Simulation summary

When rhombohedral Sc4GaN5 in No. 166 is calculated with DFT-LDA, the formation energy is -2.0 eV per atom. We ran PBE+U on monoclinic Cd3ZnCrO6 in No. 9 and found that its formation energy is -1.5 eV per atom. When hexagonal TiMoN2 in No. 187 is calculated with PET-OMat-S (machine-learned potential), the bulk modulus B0 is 293 GPa. When rhombohedral In8TeSSe6 in No. 160 (-3% biaxial strain in (0001), no Poisson relaxation) is calculated with PBE+D3(BJ), the avg. NN distance rNN is 2.617 angstrom, the shortest Te–neighbor distance in the first coordination shell is 2.787 angstrom and the longest Te–neighbour distance in the first coordination sphere is 2.787 angstrom. As measured, unstrained Ni3Fe (Cu3Au type, Pm-3m) has an ordered moment of 2.97 μB (for Fe, ordered, neutron diffraction). When Ni3Fe in C2/m (+0.5% biaxial strain in the (001) plane) is calculated with GGA-PBE, the density of states within about 0.2 eV of the Fermi energy is 1.236 states/eV per atom, the Fermi velocity averaged over the Fermi surface is 2.490 10⁵ m/s, the electron spin polarization in an energy window around EF is -73.68 %, the largest atomic spin magnetic moment is 2.731 μ_B, the strain energy is 0.469 meV atom⁻¹ and the average in-plane stress (tensile positive) is 1.404 GPa. We ran PET-OMat-S (machine-learned potential) on tetragonal Cs2AuLuI6 in No. 123 and found that its atomic volume is 47 Å^3/atom. We ran GGA-PBE on orthorhombic GaAlAsBi in No. 25 and found that its unit-cell edge length a is 4.294 angstrom, its b-axis lattice constant is 4.306 angstrom, its c is 6.108 angstrom, its ρ is 5.597 g/cm³, its avg. NN distance rNN is 2.593 angstrom and its shortest As–neighbor distance in the first coordination shell is 2.540 angstrom. When rocksalt NdS (uniaxial [001] strain of -2.4%) is calculated with SCAN, the total magnetic moment per atom is 1.8 μB/atom. When hexagonal Mn3Fe3Pb2 in No. 187 is calculated with PET-OMat-S (machine-learned potential) (remark: without LO-TO splitting), the highest optical phonon frequency at Γ is 245 cm^-1. In the lab, unstrained Mg2Si (Fm-3m) shows a highest zone-centre phonon of 267 cm⁻¹ (at 300 K). When Mg2Si in Fm-3m (on the lattice of Mg2Ge) is calculated with TPSS (remark: without LO-TO splitting), the highest optical phonon frequency at Γ is 268 cm^-1. We ran PBE0@PBE on HfZr3S8 in Amm2 and found that its calculated smallest direct gap is 2.653 eV. When monoclinic PtNi6 in No. 12 (spin polarisation off) is calculated with r2SCAN meta-GGA (remark: doubtful), the density of states within about 0.4 eV of the Fermi energy is 1.872 states/eV per atom. When trigonal Cd4As2S in No. 156 (-2% (0001) biaxial strain) is calculated with MACE-MPA-0 (machine-learned potential), the atomic volume is 30 Å^3/atom. We ran HSE06 hybrid DFT on WSe3 in P4/ncc and found that its calculated VBM–CBM gap is 0.9 eV. We ran GGA-PBE on cubic GeCoSi in No. 216 and found that its density of states within about 0.2 eV of the Fermi energy is 0.421 states/eV per atom and its Fermi velocity averaged over the Fermi surface is 6.577 10⁵ m/s. As measured, unstrained Cu2ZnSnSe4 (I-4) has a band gap of 0.96 eV (300 K, direct, optical absorption). When tetragonal Cu2ZnSnSe4 in No. 121 (+0.8% (001) biaxial strain) is calculated with HSE06 hybrid DFT, the calculated smallest direct gap is 0.560 eV. When Sr2RuNbO6 in I4/m (-1.5% biaxial strain in the (001) plane) is calculated with GGA-PBE, the atomic volume is 13 Å^3/atom. We ran DFT-LDA on Cs2SnSe3 in C2/m (remark: doubtful) and found that its effective mass of electrons is 0.32 m_e. We ran GGA-PBEsol on a 2D sheet of TaSnTe4 (remark: doubtful) and found that its density of states within about 0.2 eV of the Fermi energy is 0.293 states/eV per atom. When InAs (F-43m) is measured, the band gap is 0.36 eV (zinc blende). When zincblende InAs in No. 216 is calculated with HSEsol, the calculated VBM–CBM gap is 0.3 eV. We ran PET-MAD-S 1.6 (machine-learned potential) on orthorhombic Ta2O5 in No. 65 (+2.25% (001) biaxial strain) and found that its minimum optical phonon frequency ω_min at the Γ point (imaginary modes negative) is -118.4 cm^-1. We ran SCAN on tetragonal Zn5S2Se2Te in No. 119 and found that its effective mass of electrons is 0.14 m_e. When tetragonal Sr3Hf2SnO9 in No. 123 is calculated with SCAN, the effective mass of electrons is 0.43 m_e. When tetragonal BiOBr is calculated with optB88-vdW, the hole effective mass (harmonic mean over directions) is 1.153 m_e. We ran GGA-PBEsol on trigonal CaZn3S3Se in No. 156 and found that its formation energy is -1.0 eV per atom. When Li2PbWO6 in P4/m is calculated with PBE+U, the atomic volume is 12 Å^3/atom. We ran SevenNet-0 (machine-learned potential) on cubic perovskite NaTaO3 and found that its minimum optical phonon frequency ω_min at the Γ point (imaginary modes negative) is -32.64 cm^-1. We ran SevenNet-0+D3(BJ) (machine-learned potential) on trigonal LuInGa2O6 in No. 164 and found that its minimum optical phonon frequency ω_min at the Γ point (imaginary modes negative) is 74.82 cm^-1. We ran rev-vdW-DF2 on SnCdSSe in Pm (+3% biaxial strain in the (001) plane, other dimensions held) and found that its avg. NN distance rNN is 2.694 angstrom, its shortest S–neighbor distance in the first coordination shell is 2.635 angstrom and its longest S–neighbour distance in the first coordination sphere is 3.322 angstrom. When monoclinic TaW5Mo2 in No. 6 (-2% (010) biaxial strain) is calculated with EAM (force field), the atomic volume is 16 Å^3/atom. When tetragonal LaYSc2O6 in No. 123 is calculated with HSE06 hybrid DFT, the calculated VBM–CBM gap is 4.0 eV. We ran SevenNet-0 (machine-learned potential) on orthorhombic ZrW2TiSi4 in No. 25 (+1% (100) biaxial strain) and found that its atomic volume is 16 Å^3/atom.